compound; space group; system; measured; functional; remark; result
t-ZrO2; -; -; -; PET-OMat-S (machine-learned potential); -; lowest q = 0 optical phonon frequency ν_opt (minus sign if imaginary) 91.65 cm^-1
orthorhombic Sr2NiGe2Si; #70; -; -; GGA-PBE; -; maximum spin magnetic moment on a single atom 0.000 μB
cubic RuCu; #221; under 12 GPa; -; GGA-PBEsol; -; "density of electronic states g(E) within roughly 0.2 eV on either side of the Fermi level 1.093 states/eV per atom; mean carrier speed at the Fermi energy 4.177 10⁵ m/s"
orthorhombic In2GaTe2Se; #71; +1.5% uniaxial deformation along [010]; -; GGA-PBEsol; -; "density of electronic states g(E) within roughly 0.2 eV on either side of the Fermi level 0.349 states/eV per atom; E_strained − E_unstrained 1.439 meV per atom; tension-positive uniaxial stress 1.075 GPa"
delafossite LaCuO2; -; -; highest zone-centre phonon = 652 cm⁻¹ (3-layer polytype, powder, Raman); GGA-PBEsol; without LO-TO splitting; highest optical phonon frequency at Γ 647 cm^-1
2H-CuAlO2; #194; -; -; mBJ; -; calculated minimum direct band gap 3.213 eV
hexagonal HfMn6Sn6; #191; -; -; r²SCAN; -; net spin moment 1.08 μB/atom
rhombohedral La2FeAlO6; #148; -1.2% uniaxial deformation along [1-100]; -; PET-OMat-S (machine-learned potential); -; "E_strained − E_unstrained -0.491 meV per atom; tension-positive uniaxial stress -2.598 GPa"
calcite-type VBO3; #167; under biaxial strain of +1% in the (0001) plane, other dimensions fixed; -; MACE-MPA-0 (machine-learned potential); -; "E_strained − E_unstrained 2.977 meV per atom; direction-averaged in-plane stress σip (positive for tension) 4.953 GPa"
orthorhombic Al3PAs2; #44; -1% uniaxial deformation along [010]; -; PET-OMAD-S (machine-learned potential); -; "E_strained − E_unstrained 0.696 meV per atom; tension-positive uniaxial stress -1.017 GPa"
cubic CdAl; #227; -; -; GGA-PBE; doubtful; density of electronic states g(E) within roughly 0.2 eV on either side of the Fermi level 0.354 states/eV per atom
trigonal SnV2CGe2; #156; -; -; rev-vdW-DF2; -; E_form 0.38 eV per atom
tetragonal BaYAs; #139; +1% biaxial strain parallel to (110); -; GGA-PBEsol; -; calculated bandgap 0.00 eV
SnS2; Fm-3m; -; SnS2 (berndtite, P-3m1): density = 4.5 g/cm³ (synthetic); GGA-PBEsol; -; "calculated density 4.667 g/cm³; average distance from each atom to its closest neighbor 2.764 Å; lattice constant a 6.384 Å; average of the 8 shortest interatomic distances from the Sn site 2.764 Å"
tetragonal PbZrO2Se; #123; -; -; PET-OMat-S (machine-learned potential); -; volume 19.3 A^3/atom
hexagonal LaAgNi; #187; -; -; vdW-DF; -; lowest q = 0 optical phonon frequency ν_opt (minus sign if imaginary) 57.61 cm^-1
CaCrFeO4; Pmmn; -; -; PBE+U; -; volume 12.3 A^3/atom
HfOsSi; P-62m; +1.2% uniaxial strain along [11-20]; -; r²SCAN; -; "E_strained − E_unstrained 2.198 meV per atom; tension-positive uniaxial stress 3.802 GPa"
cubic CsKTeCl6; #216; under uniaxial strain of +2% in the [110] direction, other dimensions fixed; -; PET-MAD-S 1.6 (machine-learned potential); -; "E_strained − E_unstrained 0.775 meV per atom; tension-positive uniaxial stress 0.392 GPa"
orthorhombic ZrNbN2; #51; -; -; GGA-PBEsol; -; volume 11.1 A^3/atom
monoclinic Na2InCrO4; #12; -; -; r²SCAN; -; maximum spin magnetic moment on a single atom 2.917 μB
Sb2Te3; -; freestanding sheet; -; LDA; -; EA 4.45 eV
tetragonal Zr2Ni; #140; -; -; GGA-PBEsol; -; density of electronic states g(E) within roughly 0.2 eV on either side of the Fermi level 1.028 states/eV per atom
L12-ordered Fe3Pt; -; -; volume = 14.49 Å³/atom (diffraction); GGA-PBEsol; -; volume 12.4 A^3/atom
monoclinic Ni4Si3Ge; #6; -0.75% biaxial strain parallel to (010); -; GGA-PBE; -; "lattice constant a 5.211 Å; unit-cell edge length b 3.409 Å; lattice constant c 5.650 Å; calculated density 6.481 g/cm³; average distance from each atom to its closest neighbor 2.300 Å; min. Si–1NN distance 2.277 Å"
hexagonal Ta3SnTe6; #193; -; -; GGA-PBE; -; E_form -0.29 eV per atom
AlVO3; R3c; -; -; GGA-PBE; -; "density of electronic states g(E) within roughly 0.2 eV on either side of the Fermi level 0.616 states/eV per atom; spin polarization around the Fermi energy 100 %; maximum spin magnetic moment on a single atom 2.106 μB"
cinnabar-type CdTe; #152; -; "CdTe (F-43m): shear modulus = 14.2 GPa; CdTe (zincblende, F-43m): Young's modulus = 37 GPa, Poisson's ratio = 0.41, longitudinal speed of sound = 3.4 km/s (300 K)"; r²SCAN; -; "Voigt–Reuss–Hill shear modulus 18.18 GPa; polycrystalline Young's modulus (Hill) 48.15 GPa; total energy per atom referenced to the wurtzite (B4) structure 95.39 meV per atom; ν_VRH 0.324; longitudinal sound velocity vl (polycrystalline) 3.319 km s⁻¹"
cubic KTe2O6; #227; -; -; GGA-PBE; -; bulk modulus B 99 GPa
rock-salt CaO; -; -; volume = 13.97 Å³/atom (293 K, diffraction); PET-MAD-S 1.6 (machine-learned potential); -; volume 13.8 A^3/atom
rhombohedral TaW2N3; #155; +2% biaxial strain parallel to (0001); -; LDA; -; density of electronic states g(E) within roughly 0.2 eV on either side of the Fermi level 0.480 states/eV per atom
tetragonal InTlSe2; #140; -; -; GGA-PBEsol; -; density of electronic states g(E) within roughly 0.2 eV on either side of the Fermi level 0.293 states/eV per atom